Crystal & Symmetry & Case & Method & Remark & Result & lab value \\
\hline
Co3 Cu1 & Pm-3m, No. 221 & - & RPBE & - & formation energy 0.12 eV per atom & - \\
PdAu3 & - & (111) film, about 9 Å thick, with Cd for the outermost Au & vdW-DF-cx & - & work function 4.39 eV & - \\
Ge2 Nb1 Si2 Ti1(100) & C2, No. 5 & 4.3 Å film & DFT-PBEsol & - & mean distance to the nearest neighbour 2.538 Å; distance between the film's outermost nuclei 2.546 Å; shortest distance between two atoms 2.454 Å & - \\
α-quartz SiO2(0001) & - & 12.7 Å film & r2SCAN0+D4 & - & ionization potential 10.27 eV & SiO2 (amorphous): ionisation energy = 9.4 eV \\
WSiC2 & P3m1 & neutral Si vacancy (site 1 of 2), 32-atom cell, from the pure elements & SevenNet-l3i5 (machine-learned potential) & - & formation energy 5.60 eV & - \\
InGaPAs & R3m & (11-20) surface, 6.2 Å film & r2SCAN+D3(BJ) & - & electron affinity 4.61 eV & - \\
4H-GaSe & - & ultrathin sheet, 2 layers & r2SCAN+rVV10 & - & ionization potential 5.70 eV & GaSe (P-6m2): ionisation energy = 5.4 eV (ultraviolet photoemission in ultrahigh vacuum) \\
Ba2 O6 Sn1 Ti1 & P4mm, No. 99 & - & SevenNet-l3i5 (machine-learned potential) & - & formation energy -2.65 eV per atom & - \\
Ag1 Al1 Se2 & I212121, No. 24 & mercury dopant on a silver site, under -1.5% of biaxial strain in the (100) plane, 1 in 8 & PBE+D3(BJ) & doubtful: it includes the strain energy of another functional's geometry & substitution energy 0.98 eV & - \\
Al1 Ga1 Ti2 & Pmmm, No. 47 & neutral vacancy on the gallium sublattice, 32-atom cell, from the pure elements & DFT-PBE & - & formation energy 2.69 eV & - \\
CuSi2P3 & P3m1 & (11-20) surface, 5.6 Å film & DFT (LDA) & - & density of states within about 0.2 eV of the Fermi level 0.446 states/eV per atom & - \\
TiTaC2 & R-3m & (10-10) surface, 4.5 Å film & DFT-PBEsol & - & work function 4.35 eV & - \\
sulphotsumoite (Bi3Te2S) & - & phosphorus dopant on a sulfur site, 1 in 6 & r2SCAN+D3(BJ) & - & substitution energy 1.40 eV & - \\
Al10 Nb1 Ta1 & P312, No. 149 & - & DFT-PBEsol & doubtful & density of states within about 0.4 eV of the Fermi level 0.489 states/eV per atom & - \\
Nb1 Se4 W1 & Cm, No. 8 & ultrathin sheet, 1 layer & rev-vdW-DF2 & - & work function 5.50 eV & - \\
S4 Ti1 Zr1(010) & P21/m, No. 11 & 5.5 Å film & DFT-HSE06 & - & electron affinity 5.39 eV & - \\
phenacite-type Ge3N4(0001) & - & 4.6 Å film & PW91 & doubtful: it includes the strain energy of another functional's geometry & surface energy 1.95 J/m² & - \\
AlBN2 & P3m1 & (11-20) surface, 7.2 Å film & PW91 & - & electron affinity 2.51 eV & - \\
C5 Si3 Ti2 & P3m1, No. 156 & scandium dopant on a titanium site (site 1 of 2), 1 in 6 & DFT-PBEsol & doubtful: it includes the strain energy of another functional's geometry & substitution energy 1.36 eV & - \\
Ga1 P1 & R-3m, No. 166 & neutral phosphorus self-interstitial, 28-atom cell, Ga-rich & DFT-PBEsol & doubtful & formation energy 3.32 eV & - \\
Hf1 Si8 Ti2 Zr1 & Cm, No. 8 & antimony dopant on a silicon site (site 5 of 6), 1 in 16 & DFT-r2SCAN & doubtful: it includes the strain energy of another functional's geometry & substitution energy 1.78 eV & - \\
beta-Sn3N4 & - & carbon dopant on a nitrogen site (site 2 of 2), 1 in 16 & DFT-PBE & - & net spin moment of the cell 1 μB; largest spin moment on one atom 0.498 μB & - \\
Co5 Pd1 & Cm, No. 8 & neutral vacancy on the cobalt sublattice (site 4 of 5), 36-atom cell, Pd-rich & PET-OMat-S (machine-learned potential) & - & formation energy 1.79 eV & - \\
zinc-blende ZnSe & - & - & PET-MAD-S 1.6 (machine-learned potential) & - & volume 22.7 Å³ per atom & volume = 22.55 Å³/atom (diffraction) \\